Calculated properties

Compound  Symmetry  System  Theory  Remark  Result  experiment
ordered W0.5Mo0.5S0.5Se1.5  R3m  substitutional fluorine impurity at the sulfur site, 1/4 substitution  rVV10  doubtful  net magnetic moment of the simulation cell (spin only) 1 μ_B; highest spin magnetic moment among all atomic sites 0.273 μ_B  -
ordered SrIrSi2.5Ge0.5  Amm2  -  PET-MAD-S 1.6 (machine-learned potential)  -  modulus of rigidity (Hill average) 49.07 GPa; VRH Young's modulus 126.4 GPa; Γ-point frequency of the computational cell's topmost phonon branch 388.3 cm⁻¹; mixing enthalpy with respect to I4mm SrIrGe3 and I4mm SrIrSi3 -9.658 meV atom⁻¹; Poisson's ratio ν_H in the Hill approximation 0.288; longitudinal sound velocity v_l (polycrystalline) 4.885 km s⁻¹  -
Mn2Fe5Co  I4/mmm  Ni substituting for Co, 1 in 4  r2SCAN meta-GGA  -  unit cell dimension a 5.816 Å; cell parameter along the c axis 5.804 Å; average nearest-neighbor distance at the 8-coordinate dopant site 2.542 Å; atomic volume change ΔΩ/Ω_0 -0.158 %  -
Hf4CuZn3  P4/mmm  neutral vacant hafnium site (14-fold site), 32-atom supercell, elemental reference states  vdW-DF3-opt1  doubtful: it includes the strain energy of another functional's geometry  formation energy 2.07 eV  -
UNi2P2  I4/mmm  -  HSE06 hybrid DFT  -  net magnetization 0.50 μB/atom  -
Zr10Ta2AsN11  P1  -  r²SCAN-L  -  DOS within ~0.4 eV of E_F 0.343 states/eV per atom  -
Mg2CuGa8  Cmmm  substitutional indium impurity at the gallium site (site 1 of 3), 1/24 substitution  N12  -  DOS within ~0.4 eV of E_F 0.371 states/eV per atom  -
ordered KNaS0.5Se0.5  P4mm  substitutional arsenic impurity at the sulfur site, 1/4 substitution  HSE12  doubtful: differences from other cells or methods may come from unequal k-meshes, smearings or other settings  highest spin magnetic moment among all atomic sites 0.616 μ_B  -
Ba3SrPt3  R-3  neutral strontium self-interstitial, 28 atoms/cell  DFT-LDA  -  DOS within ~0.4 eV of E_F 0.467 states/eV per atom  -
Co3AgCu2  P3m1  -  EAM (force field)  -  volume 12.6 Å³/atom  -
Ca3Pd4Al4  I-42m  substitutional zinc impurity at the palladium site, 1/12 substitution  r2SCAN meta-GGA  -  unit cell dimension a 7.727 Å; cell parameter along the c axis 7.721 Å; average nearest-neighbor distance at the 4-coordinate dopant site 2.555 Å; atomic volume change ΔΩ/Ω_0 0.358 %  -
TiTaNb2C3  R3m  (11-20)-oriented surface, film 6.2 angstroms in thickness  DFT (PBEsol)  -  DOS within ~0.2 eV of E_F 0.693 states/eV per atom  -
triclinic CuWO4  -  substitutional titanium impurity at the copper site, 1/4 substitution  vdW-DF-C09  not the ground state  DOS within ~0.4 eV of E_F 0.322 states/eV per atom; spin polarisation of the electronic states near the Fermi level -42.67 %; net magnetic moment of the simulation cell (spin only) 0.999 μ_B; highest spin magnetic moment among all atomic sites 0.281 μ_B  -
Rh5Co7  P3m1  -  HSE06 hybrid DFT  -  DOS within ~0.4 eV of E_F 0.451 states/eV per atom; spin polarisation of the electronic states near the Fermi level -33.27 %; highest spin magnetic moment among all atomic sites 2.403 μ_B  -
In5Ga2N7  I-4m2  substitutional arsenic impurity at the nitrogen site (site 1 of 4), 7.14% As-doped  r2SCAN meta-GGA  -  unit cell dimension a 3.482 Å; cell parameter along the c axis 34.56 Å; average nearest-neighbor distance at the 4-coordinate dopant site 2.471 Å; atomic volume change ΔΩ/Ω_0 4.701 %  -
cubic MgO2  -  -  DFT-LDA  -  theoretical widest band gap in the vicinity of the Fermi level 3.881 eV; theoretical ε(lowest unoccupied) − ε(highest occupied) 3.881 eV  MgO2 (Pa-3): optical gap 4.41 eV (nanostructure, UV-Vis absorption)
Ti2Al  P6_3/mmc  neutral vacant titanium site (14-fold site), 36 atoms/cell  DFT-LDA  -  DOS within ~0.4 eV of E_F 1.080 states/eV per atom  -
Sc6Ag5Sn  Immm  -  MACE-MPA-0 (machine-learned potential)  -  min. optical phonon freq. at Γ (imag. as negative) 35.49 cm⁻¹  -
Ca3Ag2  P4/mbm  (100) surface, 12.0 Å film  r2SCAN meta-GGA  -  DOS within ~0.2 eV of E_F 0.647 states/eV per atom  -
CePd2Si2  I4/mmm  (100)-oriented surface, film 4.1 angstroms in thickness  PBEsol+SOC  -  net magnetization 0.13 μB/atom  -
Cs2NaInH6  Fm-3m  -  HSE06 hybrid DFT  -  theoretical widest band gap in the vicinity of the Fermi level 2.201 eV; theoretical ε(lowest unoccupied) − ε(highest occupied) 2.201 eV  -
YB4  P4/mbm  substitutional chlorine impurity at the boron site (site 2 of 3), 1/32 substitution  DFT (PBEsol)  -  substitution energy E_sub 5.14 eV  -
Mg2IrSi2  P4/mbm  neutral silicon antisite on the magnesium site, 40-atom supercell, elemental reference states  HSE06 hybrid DFT  doubtful: it includes the strain energy of another functional's geometry  formation energy 1.23 eV  -
MoN  P3m1  substitutional vanadium impurity at the molybdenum site, 1/18 substitution  r2SCAN meta-GGA  -  unit cell dimension a 2.856 Å; cell parameter along the c axis 2.828 Å; average nearest-neighbor distance at the 6-coordinate dopant site 2.129 Å; atomic volume change ΔΩ/Ω_0 -0.835 %  -
TaNbGe  Pnma  (001)-oriented surface, film 4.2 angstroms in thickness  r2SCAN meta-GGA  -  mean nearest-neighbor separation 2.663 Å; film thickness t from the outermost nuclear positions 2.688 Å; minimum distance between any two atoms 2.655 Å  -
Pb2HgS2I2  C2/m  (010)-oriented surface, film 8.9 angstroms in thickness  HISS  -  IP 6.51 eV  -
Ti5MnIr6  P2/m  substitutional tantalum impurity at the titanium site (next to 8 Ir and 4 Ti), 1/10 substitution  r²SCAN+rVV10  not the ground state  DOS within ~0.4 eV of E_F 0.623 states/eV per atom; spin polarisation of the electronic states near the Fermi level -6.79 %; net magnetic moment of the simulation cell (spin only) 8.679 μ_B; highest spin magnetic moment among all atomic sites 3.974 μ_B  -
PbO2  Pnma  Y substituting for Pb, 1 in 8  DFT-LDA  -  DOS within ~0.4 eV of E_F 0.775 states/eV per atom  -
HfNb2N  P4/nmm  -  r²SCAN+SOC  doubtful: it includes the strain energy of another functional's geometry  formation energy per atom -0.90 eV atom⁻¹  -
lonsdaleite Ge  -  substitutional chlorine impurity, 1/36 substitution  optPBE-vdW  doubtful: it includes the strain energy of another functional's geometry  substitution energy E_sub 1.07 eV  -
ordered Si0.5Sn0.5  I-4  substitutional lead impurity at the silicon site (next to 4 Si), 1/15 substitution  DFT (PBEsol)  -  substitution energy E_sub 0.87 eV  -
AgPt3Au4Al8  P1  -  HSE06 hybrid DFT  -  DOS within ~0.4 eV of E_F 0.159 states/eV per atom  -